Ta4SnC2Te (No. 187) was studied in mBEEF, where its calculated band gap equals 0.00 eV. CsSnI2Br (No. 47) (relaxed from P21/m) was studied in MACE-MPA-0 (machine-learned potential), where its volume equals 45.6 Å³/atom. Within revTPSS, HfMnC (P-62m) is found to have a density of states within about 0.2 eV of the Fermi level of 0.470 states/eV per atom. Within OFR2, VRuNiSi3 (No. 25) is found to have a density of states within about 0.2 eV of the Fermi level of 0.449 states/eV per atom. Li7TaO6 (R3) was studied in DD-r2SCANH, where its calculated smallest direct gap equals 7.816 eV. Within HSE06+D3(BJ), C24H16 (P21) (at 2 GPa) is found to have a calculated band gap of 1.30 eV. In the lab, C24H16 (P21) shows an optical gap of 2.21 eV (film, UV-vis absorption onset). Ru7RhNi2 (P3m1) was studied in GGA-PBEsol, where its volume equals 12.9 Å³/atom. RaMgPH (P3m1) was studied in HSE06 hybrid DFT, where its mean electron effective mass equals 0.34 m_e. C50H48N6S2 (No. 2) was studied in r2SCAN+D3(BJ) (remark: doubtful: the cell isn't fully relaxed), where its mean electron effective mass equals 2.27 m_e. FeSi2 (Cmce) (+1.5% biaxial strain in the (100) plane) was studied in TASK, where its calculated smallest direct gap equals 1.157 eV. Experiment gives unstrained FeSi2 (β, Cmce) a smallest direct gap of 0.87 eV (298 K, optical measurements). Within r2SCAN meta-GGA, Sr3HfGeO7 (No. 107) is found to have a lattice constant a of 4.006 Å, a lattice constant c of 20.23 Å, a density of 6.402 g/cm³ and a mean distance to the nearest neighbour of 2.101 Å. Within r2SCAN meta-GGA, ReW3O12 (No. 229) is found to have a formation energy of -2.12 eV/atom. Within GGA-PBEsol, Ir7Pd2 (No. 162) is found to have a density of states within about 0.2 eV of the Fermi level of 1.170 states/eV per atom. Li2NbVSe4 (P-6m2) was studied in DFT-LDA, where its hole mass (harmonic mean over directions) equals 0.976 m_e. Within SevenNet-l3i5 (machine-learned potential), TiNiCo2 (P4/mmm) (remark: doubtful: it relaxed to a cell whose proportions differ from the given one's by over 8%) is found to have a lowest optical phonon at the zone centre (negative if imaginary) of 117.7 cm⁻¹. Sc6ZrSnO2 (No. 8) was studied in WC (remark: doubtful: it includes the strain energy of another functional's geometry), where its formation energy equals -1.47 eV/atom. SeO2Br2 (No. 123) was studied in r2SCAN meta-GGA, where its density equals 4.232 g/cm³, its mean distance to the nearest neighbour equals 2.108 Å, its lattice constant a equals 3.682 Å, its lattice constant c equals 7.837 Å and its mean distance from the Se site to its 4 nearest neighbours equals 1.841 Å. Within GGA-PBEsol, EuCo4P3 (No. 123) (biaxially strained by +2% in the (001) plane) is found to have a lattice constant a of 3.716 Å, a lattice constant c of 7.694 Å, a density of 7.513 g/cm³, a mean distance to the nearest neighbour of 2.292 Å, a shortest distance from Co to its first shell of neighbours of 2.181 Å and a longest distance from Co to its first shell of neighbours of 2.249 Å. Si (elemental silicon) (No. 12) was studied in optB86b-vdW, where its calculated smallest direct gap equals 0.664 eV. Experiment gives Si (Fd-3m) a smallest direct gap of 3.4 eV (298 K, at Γ). V6AlSn (No. 143) was studied in r2SCAN meta-GGA, where its density of states within about 0.4 eV of the Fermi level equals 1.198 states/eV per atom and its energy relative to the Pm-3 order equals -24.39 meV/atom. Within r2SCAN meta-GGA, SnS (stannous sulfide) (No. 11) (+3% (010) biaxial strain, out-of-plane dimension fixed) is found to have an energy relative to the unstrained cell of 5.584 meV/atom and a mean in-plane stress, positive in tension of 1.138 GPa. Sc6Sb4SeS (No. 5) was studied in r2SCAN meta-GGA, where its mean distance from the Sb site to its 6 nearest neighbours equals 2.895 Å. C14H6Mn2O6 (No. 2) (at p = 3 GPa) was studied in r2SCAN+rVV10, where its volume equals 9.9 Å³/atom. In experiments on C14H6Mn2O6 (P-1) at ambient pressure, the volume is 12.14 Å³/atom (150 K, diffraction). Fe4Ir8In3Ga (No. 221) (constrained to the Fe4Co8In3Ga lattice) was studied in r2SCAN-L, where its density of states within about 0.4 eV of the Fermi level equals 0.647 states/eV per atom, its spin polarisation near the Fermi level equals -63.66 % and its largest spin moment on one atom equals 3.031 μB. Within HSEsol, Al5PtNi2 (No. 139) (constrained to the Fe5PtNi2 lattice) is found to have a calculated band gap of 0.00 eV. V4AuAlGe2 (No. 187) was studied in MACE-MPA-0 (machine-learned potential), where its volume equals 15.1 Å³/atom. Ag2B2SSe3 (No. 5) (C2-ordered, unlike-pair fraction 50%) was studied in r2SCAN meta-GGA, where its volume equals 18.3 Å³/atom. Heusler FeCo2In was studied in GGA-PBEsol, where its elastic Debye temperature equals 388.6 K. Within rev-vdW-DF2, dimorphite (tetraarsenic trisulfide) (No. 62) (+1% (001) biaxial strain, out-of-plane dimension fixed) is found to have a mean electron effective mass of 0.83 m_e. Within HSE06 hybrid DFT, Cd2HfZrN4 (No. 10) is found to have a volume of 12.7 Å³/atom. Within r2SCAN meta-GGA, Y4HfN5 (No. 87) is found to have a lattice constant a of 7.596 Å, a lattice constant c of 4.806 Å, a density of 7.237 g/cm³ and a mean distance to the nearest neighbour of 2.332 Å. Nb3VSe10 (Pm) (-1% biaxial strain in the (001) plane) was studied in r2SCAN+D3(BJ), where its longest distance from Nb to its first shell of neighbours equals 2.901 Å and its strain normal to the (001) plane equals 1.339 %.